Calculated properties

Calculations on Ac2 Al2 I1 (P-3m1) with r²SCAN+rVV10 yield a volume of 35.3 Å³ per atom.
Calculations on Ga1 In1 S3 (Ama2) with a calculation of effective masses (r²SCAN on HSE06+D3's structure, without spin-orbit coupling) yield a distance from the holes' edge to the other spin's of 0.00 eV.
With r²SCAN+rVV10 with independent particles and r²SCAN+rVV10's gap, where absorption reaches 1 per μm, we obtain for As1 Cs1 H2 Zn2 (P-3m1) (remark: by direct transitions alone, 0.25 eV above the indirect gap) a photon energy at which absorption reaches 1 per μm of 1.49 eV.
Calculations on F6 Pt1 Ra1 (R-3) (temperature: 300) with r²SCAN yield a share of the heat-carrying phonons' scattering that is by four-phonon collisions at 300 K by the Boltzmann equation in r2SCAN of 15 % and a free path beyond which half of the heat is carried at 300 K by the Boltzmann equation in r2SCAN of 13.6 nm.
Calculations on Ba2OS (P4/nmm) with HSE06 yield a calculated band gap of 3.22 eV.
Calculations on tetragonal TiSnO3 (P4mm) with HSE06 yield a calculated band gap of 2.03 eV. Measurements on TiSnO3 (R-3) find a band gap of 1.82 eV (powder, diffuse reflectance).
Calculations on CaSnTe2 (P4/nmm) with r²SCAN+rVV10 yield a lowest optical vibration at Γ of 19 cm⁻¹ and a highest vibration at Γ, with the longitudinal shift of 197 cm⁻¹.
Calculations on vacancy-ordered layered perovskite Cs3Bi2Br9 with r²SCAN+rVV10 yield a formation energy of -1.42 eV per atom.